Calculated properties

Formula, Space group, System, Theory, Remark, Result, measured
PtZn₂Ga, P6₃/mmc, -, DFT-r2SCAN, "doubtful: the k-mesh, or the interpolation on it, may be too coarse", density of states within about 0.2 eV of the Fermi level 0.213 states/eV per atom, -
Ti₂TaSn, P4₂/mmc, under biaxial strain of +1% in the (001) plane, optB88-vdW, -, density of states within about 0.2 eV of the Fermi level 1.676 states/eV per atom, -
ScRu₂, Fd3̄m, -, DFT-r2SCAN, -, density of states within about 0.2 eV of the Fermi level 0.982 states/eV per atom; shear modulus (Hill average) 40.44 GPa; Young's modulus (Hill average) 113.8 GPa; elastic constant C11 228.7 GPa; elastic constant C12 191.3 GPa; elastic constant C44 67.30 GPa, -
Ti₂HfVN₄, R3m, under biaxial strain of +3% in the (0001) plane, DFT (LDA), -, density of states within about 0.2 eV of the Fermi level 0.525 states/eV per atom, -
Gd₂CuO₄, I4/mmm, "uniaxial strain ∥ [100]: -2.4%, transverse dimensions constant", DFT-PBEsol, -, "density of states within about 0.2 eV of the Fermi level 0.108 states/eV per atom; spin polarisation near the Fermi level 11.61 %; largest spin moment on one atom 6.770 μB; energy relative to the unstrained cell 7.447 meV/atom; uniaxial stress, positive in tension -7.660 GPa", -
Mn₂RuAuSb₂, P4̄m2, -, DFT-PBEsol, -, density of states within about 0.2 eV of the Fermi level 0.497 states/eV per atom; spin polarisation near the Fermi level 61.40 %; largest spin moment on one atom 3.492 μB, -
Sn₂PSe₂, R3̄m, +0.8% strain applied along the [112̄0] axis, rev-vdW-DF2, -, "density of states within about 0.2 eV of the Fermi level 0.267 states/eV per atom; energy relative to the unstrained cell 0.453 meV/atom; uniaxial stress, positive in tension 0.686 GPa", -
Ga₂Se₃, R3̄, -, DFT-HSE06, -, density of states within about 0.2 eV of the Fermi level 0.057 states/eV per atom, -
CrBiO₃, Pm3̄m, in the TiBiO₃ lattice, DFT-PBEsol, -, density of states within about 0.2 eV of the Fermi level 0.217 states/eV per atom; spin polarisation near the Fermi level 70.79 %; largest spin moment on one atom 2.345 μB, "unstrained CrBiO3 (C2/c): ordered moment = 2.55 μB (for Cr, by neutron diffraction)"
Hf₃Pt, Pm3̄n, -, DFT-HSE06, -, density of states within about 0.2 eV of the Fermi level 0.694 states/eV per atom, -
As, Pm-3m, -, vdW-DF3-opt2, -, density of states within about 0.2 eV of the Fermi level 0.425 states/eV per atom; mean Fermi velocity 16.32 10⁵ m/s, -
BaIr₂Tl₅, Immm, -, DFT (LDA), -, density of states within about 0.2 eV of the Fermi level 0.499 states/eV per atom, -